Calculated properties

We ran r2SCAN on Sr2ZnMoO6 in I4/m and found that its density ρ is 5.79 g cm⁻³, its formation energy ΔE_cp relative to the most competing phases is 3 meV atom⁻¹ and its cohesive energy per atom is 5.37 eV per atom. When rhombohedral SrLa2SnO6 in R-3 is calculated with HSE06, the magnetization M is 0.00 μB/atom. We ran r2SCAN on orthorhombic ScCoAl in Cmcm and found that its mean E_vac for a set of vacancies is 2.09 eV. When monoclinic RbRuS2 in C2/c is calculated with HSE06, the HSE06 bulk modulus is 23 GPa, the G_HSE06 is 12 GPa and the Young's modulus E from the HSE06 hybrid functional is 30 GPa. When argutite (GeO2) is calculated with an optimally tuned hybrid with spin-orbit coupling, the calculated VBM–CBM gap is 4.57 eV. In experiments on GeO2 (P42/mnm), the band gap is 4.68 eV (rutile, 10 K, optical absorption). We ran r2SCAN on Sr2AlGe3 in Pnma and found that its shear modulus is 32 GPa and its Young's modulus is 79 GPa. When orthorhombic Y2HfO5 in Pnma is calculated with HSE06, the magnetization M is 0.00 μB/atom. We ran r2SCAN+rVV10 on rhombohedral Pt3Te8 in R-3 and found that its surface energy of the most stable facet and termination is 0.31 J/m² and its WF of the most easily formed facet in its most stable termination is 4.78 eV. When orthorhombic WNi3 (001) in Pmmn (sites: 2) is calculated with RPA, on RPBE's structures, the E_ads^RPA(CO) is -1.50 eV. When Mn6Co5In in Cmmm is calculated with r2SCAN, the volume per atom is 12.9 Å³/atom. When the (11-1) surface of Zn2Si2SbAs3 in C2 is calculated with r2SCAN, the surface energy σ is 0.70 J/m². When zinc-blende BeSe is calculated with a calculation of effective masses (r2SCAN on HSE06's structure, without spin-orbit coupling), the energy separation between the VBM and the opposite-spin valence band edge is 0.00 eV. When orthorhombic AgZnInTe3 in C222 is calculated with r2SCAN+rVV10, the heat of formation is -0.38 eV per atom. When rhombohedral ThB2C (01-12) in R-3m is calculated with r2SCAN, the surface energy σ is 1.67 J/m². We ran r2SCAN on tetragonal CeMnSi (001) in P4/nmm (remark: on (001), N next to Ce, H to Ce and Si) and found that its r2SCAN E_act for NH3_ads dissociation is 1.13 eV, its r2SCAN activation energy for NH3 dissociation from the gas phase is 0.36 eV and its NH3 dissociation TS energy (r2SCAN) is 0.364 eV. We ran r2SCAN on orthorhombic ordered Cs0.75K0.25EuMo2O8 in F222 and found that its density ρ is 4.97 g cm⁻³, its formation energy ΔE_cp relative to the most competing phases is 6 meV atom⁻¹ and its cohesive energy per atom is 5.56 eV per atom.